Simulation summary

Nb1 O8 Ti2 V1 [Pmmm], +2% biaxial strain parallel to (100), zero out-of-plane strain
functional: PBE
net magnetic moment: 0.14 μB/atom

Al12 Mo1 Nb1 Ti2 [P4/mmm]
functional: PBEsol
formation energy: -0.39 eV/atom

Ge1 Pd2 Pt2 Si3 [Pm], -1.6% (001) biaxial strain
functional: PBEsol
longest distance from Ge to its first shell of neighbours: 2.828 Å
strain normal to the (001) plane: 1.870 %

Hf1 O8 Si1 Zr2 [Amm2]
functional: PBEsol
density: 6.760 g/cm³
mean distance to the nearest neighbour: 1.913 Å
lattice constant a: 3.599 Å
lattice constant b: 6.650 Å
lattice constant c: 10.61 Å
mean distance from the Si site to its 4 nearest neighbours: 1.826 Å

bct Sn [I4/mmm]
functional: PBE+D3
volume: 27.8 Å³/atom
experimental value: volume = 29.51 Å³/atom (diffraction)

manganese distannide [I4/mcm], -2.25% biaxial strain parallel to (100), zero out-of-plane strain
functional: PBEsol
mean distance to the nearest neighbour: 2.681 Å
shortest distance from Sn to its first shell of neighbours: 2.721 Å
longest distance from Sn to its first shell of neighbours: 3.431 Å

Ge1 In2 O2 [C2/c]
functional: MACE-MPA-0 (machine-learned potential)
formation energy: -0.86 eV/atom

L12 Pt3Ni [Pm-3m]
functional: LDA
remark: doubtful
net magnetic moment: 0.19 μB/atom